Computed values

tetragonal CGe2Si2Sn in I-4m2, -0.8% biaxial strain in the (001) plane by rev-vdW-DF2 (remark: doubtful) -> N(E) within ~0.2 eV of E_F 0.314 states/eV per atom
TiTaNbC3 in P-3m1, P-3m1 order with 33% unlike pairs by SevenNet-l3i5 (machine-learned potential) -> G_VRH 166.0 GPa, isotropic Young's modulus in the Voigt–Reuss–Hill (VRH) scheme 416.2 GPa, ω_max(Γ) of the simulation cell 670.9 cm^-1, total energy with respect to the P3m1-ordered phase 3.135 meV atom⁻¹
tetragonal O6PbSrTi2 in P4mm, -1.5% uniaxial strain along [110] by PET-OMat-S (machine-learned potential) -> strain energy 1.740 meV atom⁻¹, uniaxial stress (tension positive) -2.303 GPa
Tl2SbBi in P4/mmm by PBE+D3(BJ) -> N(E) within ~0.2 eV of E_F 0.467 states/eV per atom
L12 MnPt3 in Pm-3m by DFT (PBEsol) -> average volume per atom 14.5 Å³ per atom; vs measured: volume 14.80 Å³/atom (diffraction)
triclinic As2F12KTl in P-1 by PET-MAD-S 1.6 (machine-learned potential) -> G_VRH 10.26 GPa, isotropic Young's modulus in the Voigt–Reuss–Hill (VRH) scheme 26.37 GPa, Poisson's ratio (Voigt–Reuss–Hill average) 0.285, longitudinal sound speed in the polycrystalline material 2.768 km/s, shear sound speed (polycrystalline) 1.519 km/s, Debye temperature derived from elastic moduli 206.8 K
trigonal Gd2Li11Pb5 in P-3m1 by PBE+U -> net magnetization 0.82 μB/atom
monoclinic Ge2Pd3PtSi2 in Pm, +2.25% shear strain between [100] and [010] by PET-MAD-S 1.6 (machine-learned potential) -> strain energy 1.732 meV atom⁻¹, τ 1.595 GPa
WMoO4, sheet by DFT (PBE) -> average nearest-neighbor distance 2.034 Å, distance between the outermost atomic planes 2.459 Å, lattice parameter a 2.831 Å, b-axis lattice constant 4.904 Å, average O-site bond length (3 nearest neighbors) 2.045 Å
tetragonal CrMnTe2 in P4/mmm by WC -> net magnetization 2.15 μB/atom
orthorhombic perovskite BaO3Ti by rigid-ion Morse (force field) (remark: doubtful) -> average volume per atom 12.8 Å³ per atom; vs measured: volume 12.87 Å³/atom (diffraction)
Ga2AlN3 in P3m1, at 4 GPa by DFT (PBEsol) -> average volume per atom 10.8 Å³ per atom
hexagonal ordered Hf0.5Zr0.5N in P-6m2, P-6m2 order with 50% unlike pairs by DFT (PBE) -> lattice parameter a 3.173 Å, lattice parameter c 16.42 Å, volumetric mass density 10.36 g/cm³, average nearest-neighbor distance 2.281 Å
Ta3Al3C5 in P63/mmc, at 5 GPa by vdW-DF-C09 -> N(E) within ~0.4 eV of E_F 0.247 states/eV per atom
monoclinic ordered Ge0.5Si0.5O2 in P2 by DFT (PBEsol) -> formation energy from the elements -2.19 eV/atom
rhombohedral CSi9 in R3m by DFT (r2SCAN) -> formation energy from the elements 0.19 eV/atom